DFT results

Q: What does DFT (PBE) give for the (112̄0) surface plane of CuCrS₂ (space group R3m) (5.3 Å film)?
A: The maximum local spin moment is 2.880 μ_B.

Q: What does r2SCAN meta-GGA give for Au₂ZnSiO₄ (space group P3̄m1) (remark: doubtful)?
A: The mean density of states in a window of roughly ±0.4 eV centred on EF is 0.518 states/eV per atom.

Task: estimate the DFT (PBE) result for a sheet of PtSe2.
Answer: length of lattice vector a 3.749 Å, avg. NN distance rNN 2.529 Å, distance between the outermost atomic planes 2.614 Å and mean bond length at the Se site for 3-fold coordination 2.529 Å

Q: What does LAK give for the (100) surface of AgCuO (space group P4322) (13.2 Å film)?
A: The ionization potential is 5.48 eV.

As measured, AgIn2 (I4/mcm) has a volume of 22.17 Å³/atom (diffraction).
Task: estimate the SevenNet-0 (machine-learned potential) result for phi-AgIn₂ (space group I4/mcm).
Answer: volume 23.6 Å3/atom

Q: What does DFT (PBEsol) give for the (112̄0) surface plane of Zn₂SSe (space group R3m) (5.8 Å film)?
A: The ionization potential is 5.82 eV.

Q: What does DFT (PBE) give for the (112̄0) surface plane of HgMg₃S₃Se (space group P3m1) (6.2 Å film)?
A: The ionization potential is 5.89 eV.

Q: What does DFT (PBEsol) give for AlInP₂ (space group P4̄m2)?
A: The density is 3.718 g cm⁻³, the avg. NN distance rNN is 2.420 Å, the mean bond length at the In site for 4-fold coordination is 2.527 Å and the mean bond length at the Al site for 4-fold coordination is 2.385 Å.

Q: What does DFT (PBEsol) give for the (11-20) surface of Sc2InAlN4 (space group R-3m) (7.9 Å film)?
A: The ionization potential is 3.98 eV.

Q: What does PET-OMat-S+D3(BJ) (machine-learned potential) give for ZnAlInSe₄ (space group I4̄)?
A: The θD^el is 239.2 K.

Task: estimate the HSE06@PBE result for Ta substituting for Nb in Au3NbSe3S (space group R3m) (1 in 4).
Answer: computed largest energy gap near the Fermi level 1.139 eV and computed energy gap between occupied and unoccupied states 1.139 eV

Task: estimate the DFT (PBE) result for WVS₄ (space group P6̄m2).
Answer: mean density of states in a window of roughly ±0.4 eV centred on EF 0.301 states/eV per atom, spin polarization near the Fermi level -18.87 % and maximum local spin moment 0.638 μ_B

Q: What does r2SCAN meta-GGA give for a Zr-on-La substitution in LaAu (space group Cmcm) (1 in 12)?
A: The length of lattice vector a is 3.943 Å, the b is 11.47 Å, the c lattice constant is 4.773 Å, the avg. dopant–NN distance (7 neighbors) is 2.999 Å and the per-atom volume change ΔV/V0 is -2.403 %.

Q: What does DFT (PBEsol) give for K₂Se₃ (space group Cmc2₁)?
A: The E_f is -0.80 eV atom⁻¹.

Task: estimate the MACE-MPA-0 (machine-learned potential) result for a neutral La-on-Y antisite in LaYAl2O6 (space group R32) (40-atom cell, from the pure elements).
Answer: defect formation enthalpy ΔHf -0.11 eV

Q: What does PBE0 give for Na3CuO2 (space group R-3c)?
A: The computed energy gap is 4.07 eV.

Q: What does DFT-LDA give for monoclinic CoGe?
A: The volume is 12.5 Å3/atom.

Task: estimate the DFT (PBE) result for L12 Fe₃Ga (space group Pm3̄m).
Answer: magnetic moment per atom 1.75 Bohr magnetons per atom

As measured, ZrCl4 (P2/c) has a formation enthalpy of -980.52 kJ/mol, or -2.0325 eV/atom (polycrystal, 298.15 K, chlorination calorimetry).
Q: What does revPBE give for ZrCl4 (space group P2/c) (remark: doubtful: it includes the strain energy of another functional's geometry)?
A: The E_f is -1.76 eV atom⁻¹.

Q: What does revPBE give for RhPd (space group P4/mmm)?
A: The mean density of states in a window of roughly ±0.2 eV centred on EF is 1.746 states/eV per atom and the Fermi-surface average of vF is 3.590 10⁵ m/s.

Task: estimate the r2SCAN meta-GGA result for a 2D sheet of Sn₂SSe₃ (space group Pc) (1 layer) (remark: doubtful: it includes the strain energy of another functional's geometry).
Answer: E_f -0.43 eV atom⁻¹

Q: What does PET-OMat-S (machine-learned potential) give for Sb substituting for Se (site 3 of 5) in Pt3TeSe5 (space group P3m1) (1 in 20) (remark: doubtful: it includes the strain energy of another functional's geometry)?
A: The ΔE_sub is 0.15 eV.

Q: What does DFT (PBEsol) give for the (010) surface of RbK5Cl6 (space group C2/m) (6.7 Å film)?
A: The ionization potential is 5.68 eV.

When MoS2 (P63/mmc) is measured, the electron affinity is 4 eV.
Q: What does DFT (PBE) give for a 2D sheet of 3R-MoS₂ (1 layer)?
A: The conduction band minimum below the vacuum level is 4.05 eV.

Task: estimate the DFT (PBEsol) result for the (110) surface plane of B2 PdIn (13.8 Å film).
Answer: surface energy per unit area 0.95 J/m2

Experiment gives In (I4/mmm) a volume of 25.49 Å³/atom (diffraction).
Task: estimate the DFT (PBE) result for In (space group Im3̄m).
Answer: volume 27.7 Å3/atom

Q: What does WC give for the (112̄0) surface plane of CuPt-ordered Ga₂AsSb (space group R3m) (6.4 Å film)?
A: The ionization potential is 4.75 eV.

Task: estimate the revTPSS result for a 2D sheet of Ge₄STeSe₂ (remark: doubtful: it includes the strain energy of another functional's geometry).
Answer: E_f -0.15 eV atom⁻¹

Task: estimate the r2SCAN meta-GGA result for NbReSi (space group P-62m).
Answer: mean density of states in a window of roughly ±0.2 eV centred on EF 0.637 states/eV per atom

Task: estimate the DFT (PBEsol) result for the (101̄0) surface plane of In₅GaN₆ (space group P31m) (15.6 Å film).
Answer: conduction band minimum below the vacuum level 4.99 eV

Q: What does MS2 give for the (100) surface plane of OsRuAl₄ (space group C2/m) (4.2 Å film) (remark: doubtful: it includes the strain energy of another functional's geometry)?
A: The surface energy per unit area is 2.05 J/m2.

Experimentally, bulk CdGeAs2 (I-42d) has a band gap of 0.57 eV.
Task: estimate the DFT (PBEsol) result for the (110) surface plane of chalcopyrite CdGeAs₂ (4.2 Å film).
Answer: computed energy gap 0.97 eV